Calculated properties

crystal, space group, system, functional, remark, result, expt.
wurtzite cadmium selenide, -, under biaxial strain of -2.4% in the (0001) plane, PBE+D3(BJ), -, hole effective mass m_h* harmonically averaged over directions 0.181 m_0; energy relative to the unstrained structure 8.562 meV/atom; ⟨σ_∥⟩ (tension positive) -1.961 GPa, unstrained CdSe (P63mc): hole mass 0.6 m_e
Sr2TiTaO6, P4/mmm, under biaxial strain of -0.75% in the (001) plane, PBEsol, -, volume per atom 12.4 Å³/atom, -
MgCr6Ge6, P6/mmm, -, PBE, -, total magnetic moment per atom 0.01 μB/atom, -
L12 TaCo3, -, under biaxial strain of -0.75% in the (110) plane, CHGNet 0.3.0 (machine-learned potential), -, energy relative to the unstrained structure 1.324 meV/atom; ⟨σ_∥⟩ (tension positive) -2.389 GPa, -
AlB5N6, P-62m, +3% uniaxial strain along [1-100], rev-vdW-DF2, -, energy relative to the unstrained structure 16.62 meV/atom; longitudinal stress in uniaxial tension (+) or compression (−) 18.32 GPa, -
PtWTe4, P2/m, -, LDA (VWN), -, density of states within about 0.2 eV of the Fermi energy 0.625 states/eV per atom, -
CoPtCuNi, P4mm, -, PBE, -, density of states within about 0.2 eV of the Fermi energy 1.015 states/eV per atom; average Fermi velocity 2.979 10⁵ m/s; spin polarization around the Fermi energy -56.65 %; maximum local spin moment 1.755 μ_B; free-carrier plasma energy averaged over all directions 5.590 eV; ω_p (basal plane) 5.878 eV, -
β-tin selenide, Cmcm, -, rev-vdW-DF2, -, volume per atom 26.8 Å³/atom, SnSe (Fm-3m): volume 27.27 Å³/atom (diffraction)
Ga2SbF, P-6m2, -, LDA, doubtful: it includes the strain energy of another functional's geometry, heat of formation -0.59 eV atom⁻¹, -
BN (boron nitride), P-6m2, under biaxial strain of +3% in the (0001) plane, LDA, doubtful, m_e* 0.82 m_0, -
BaLaScO4, I4mm, -, PBE, -, heat of formation -3.21 eV atom⁻¹, -
TiMoSe4, P-6m2, -, PBE+D3(BJ), -, crystallographic density D_x 6.259 g/cm3; average nearest-neighbor distance 2.540 Å; lattice parameter a 3.357 Å; c-axis length 12.50 Å; ⟨d⟩ from the Ti site to its 6 NNs 2.538 Å, -
PX-phase lead titanate, -, under biaxial strain of +3.6% in the (001) plane, r2SCAN, -, volume per atom 15.5 Å³/atom, "unstrained PbTiO3 (I4/m): volume 14.65 Å³/atom (293 K, diffraction)"
Ba2SnTiO6, Amm2, -, SevenNet-0 (machine-learned potential), -, volume per atom 14.2 Å³/atom, -
MgAl2HfO6, R32, -, PBEsol, -, volume per atom 9.4 Å³/atom, -
ZrGeSiO6, P2, -, PBEsol, doubtful, hole effective mass m_h* harmonically averaged over directions 2.551 m_0, -
YScO3 (yttrium scandate), P2/m, under biaxial strain of -1% in the (001) plane, LDA, -, m_e* 1.05 m_0, -
clinoenstatite (magnesium metasilicate), -, uniaxial strain ε = +1.2% along [100], rigid-ion Morse (force field), -, volume per atom 10.8 Å³/atom, unstrained MgSiO3 (P21/c): volume 10.46 Å³/atom (diffraction)
ScTiO3, Pm-3m, P = 4 GPa, PBEsol, without LO-TO splitting, ω_max(Γ) 742 1/cm, -
NaP2BiSe6, P21, under biaxial strain of -1% in the (001) plane, MACE-MPA-0 (machine-learned potential), -, volume per atom 26.9 Å³/atom, -
L12 LuAl3, -, cell parameters taken from LuGa3, PBE, -, average Fermi velocity 6.876 10⁵ m/s; isotropic shear modulus μ (Hill approximation) 59.06 GPa; Young's modulus (Voigt–Reuss–Hill average) 139.6 GPa; C11 150.3 GPa; C12 34.52 GPa; C44 59.85 GPa, -
Fe4RhCo3, P4/mmm, P = 9 GPa, PBEsol, -, density of states within about 0.2 eV of the Fermi energy 0.832 states/eV per atom; spin polarization around the Fermi energy -60.16 %; maximum local spin moment 2.771 μ_B, -
Ge5Si3, P3m1, P = 2 GPa, PBE, -, ΔV/V_0 -2.600 %, -
W2Se3Te, P3m1, "uniaxially strained by -3% along [11-20], zero transverse strain", optB88-vdW, doubtful, m_e* 0.51 m_0, -